We ran Stillinger-Weber (force field) on ordered Hg0.25Zn0.75Se0.5Te0.5 (P3m1) (+3% uniaxial deformation along [11-20]) and found that its frequency of the lowest Γ-point optical mode (negative values denote imaginary frequencies) is 34.61 cm⁻¹.
When ScInN2 (I41/amd) is calculated with revTPSS (remark: doubtful: it includes the strain energy of another functional's geometry), the ΔHf is -0.9 eV/atom.
When CdAgRbTe2 (I-4m2) is calculated with BLYP, the computed smallest direct gap is 0.898 eV.
We ran r2SCAN on Ni2PdS4 (Cmmm) (at 12 GPa) and found that its frequency of the lowest Γ-point optical mode (negative values denote imaginary frequencies) is 97.28 cm⁻¹.
When NbFr2SeCl5 (I4mm) is calculated with r2SCANh, the computed smallest direct gap is 2.684 eV.
We ran SevenNet-0 (machine-learned potential) on Mg3O2Se (Immm) and found that its frequency of the lowest Γ-point optical mode (negative values denote imaginary frequencies) is -202.2 cm⁻¹.
When BiBaO2I (I4mm) (shear strain of +6.75% between the [100] and [001] directions) is calculated with SevenNet-0 (machine-learned potential), the E_strain is 0.050 meV atom⁻¹ and the shear stress τ is 0.066 GPa.
When Fe2LaSi2 (I4/mmm) is calculated with HISS, the frequency of the lowest Γ-point optical mode (negative values denote imaginary frequencies) is 135.6 cm⁻¹.
We ran r2SCAN on TiAg2STe2 (Cmc21) (remark: doubtful: a reported test of magnetic order or of stability may not show what is said of it) and found that its V/N is 24 Å^3/atom.
We ran LDA on MgLaAgSi2 (I-4m2) and found that its V/N is 19 Å^3/atom.
When β-WB (Cmcm) (-1.2% uniaxial deformation along [010]) is calculated with r2SCAN, the first-shell B bond distance (max.) is 1.866 angstrom and the average transverse strain is 0.389 %.
We ran SevenNet-l3i5 (machine-learned potential) on ordered In0.5Ga0.5P0.5Sb0.5 (P3m1) and found that its frequency of the lowest Γ-point optical mode (negative values denote imaginary frequencies) is 58.84 cm⁻¹.
We ran PBEsol on ordered Cd0.4Zn0.6Se0.8Te0.2 (Imm2) (remark: without LO-TO splitting) and found that its highest phonon wavenumber at q = 0 (without LO–TO splitting) is 217 cm⁻¹.
When rock-salt SnTe (-0.75% uniaxial deformation along [001]) is calculated with LDA, the E_strain is 0.815 meV atom⁻¹ and the axial stress under uniaxial loading (tensile positive) is -1.160 GPa.
When Ti3TaSi4 (Pmm2) is calculated with PET-OMat-S (machine-learned potential), the bulk modulus B0 is 145 GPa.
We ran PET-OMat-S (machine-learned potential) on Zr3CoNi2Zn3 (P-62m) and found that its ΔHf is -0.4 eV/atom.
When CsRbPdS2 (Imm2) is calculated with HSEsol, the V/N is 27 Å^3/atom.
We ran MS0 on ordered Mg0.8Zn0.2O (R-3m) and found that its CBM effective mass is 0.40 m₀.
When NbHfZrN3 (P3m1) ((0001)-plane biaxial strain: -0.75%) is calculated with HSE06, the V/N is 11 Å^3/atom.
When TaNb5N6 (R32) is calculated with PBEsol, the frequency of the lowest Γ-point optical mode (negative values denote imaginary frequencies) is 190.4 cm⁻¹.
We ran r2SCAN on Zr3GeO8 (Pmmm) and found that its V/N is 12 Å^3/atom. In experiments on Zr3GeO8 (I-42m), the volume is 10.91 Å³/atom (diffraction).
We ran PBEsol on MgCd5S4Te2 (Pmm2) and found that its hole eff. mass (directional harmonic avg.) is 0.264 m₀, its Voigt–Reuss–Hill shear modulus is 15.71 GPa, its Hill-averaged Young's modulus is 42.81 GPa, its maximum phonon frequency at Γ (simulation cell) is 337.5 cm⁻¹, its ν_VRH is 0.363 and its isotropic aggregate VP is 3.849 km s⁻¹.
We ran B3PW91 on LaAcCs2S4 (P2/m) and found that its computed bandgap energy is 3.9 eV.
When InNi4Sc (Cmmm) is calculated with MACE-MPA-0 (machine-learned potential), the V/N is 15 Å^3/atom.
When tetragonal ZrO2 is calculated with PET-OMAD-S (machine-learned potential), the V/N is 11 Å^3/atom. In experiments on it, the volume is 11.16 Å³/atom (diffraction).
We ran PBEsol on TaV3Si2C2 (P3m1) (on the lattice of TaV3Ga2C2) and found that its bulk resistivity at room temperature is 29 μΩ·cm.
When HfSiC2 (P63mc) is calculated with r2SCAN (remark: doubtful: two programs disagree under PBEsol), the average lattice thermal conductivity at 300 K is 40.29 W/(m·K), the in-plane (⊥ c) lattice thermal conductivity at 300 K is 46.45 W/(m·K), the c-axis κ_lat at 300 K is 27.98 W/(m·K) and the directionally averaged lattice thermal conductivity at 300 K without isotope scattering is 41.48 W/(m·K).
We ran r2SCAN on SnGaZn2Zr2 (P-6m2) (in the Zr2Zn2GaAl lattice) and found that its ρ0λ along c is 8.736 10⁻¹⁶ Ω m².
When Ga4HgSb4Te (R3m) is calculated with PBEsol (remark: without LO-TO splitting), the highest phonon wavenumber at q = 0 (without LO–TO splitting) is 217 cm⁻¹.
We ran PBEsol+SOC on CeLiGe (P63/mmc) and found that its average DOS within approximately ±0.2 eV of the Fermi level is 2.428 states/eV per atom, its maximum spin magnetic moment on a single atom is 0.557 μB and its highest atom-resolved orbital moment mL in absolute value is 0.451 μB.
When Ta4SiCN2 (Pmm2) is calculated with HSE06, the average DOS within approximately ±0.2 eV of the Fermi level is 0.235 states/eV per atom.
We ran r2SCAN on ordered In0.5Ga0.5BN2 (I-42m) ((110)-plane biaxial strain: +0.8%) (remark: without LO-TO splitting) and found that its highest phonon wavenumber at q = 0 (without LO–TO splitting) is 899 cm⁻¹.